YRh3Tl2 [C2/m]; DFT-r2SCAN; volume 18.1 Å³/atom
KBePO4 [P6_3]; DFT-r2SCAN; volume 12.3 Å³/atom [expt.: KBePO4 (Pna21): volume 12.51 Å³/atom (diffraction)]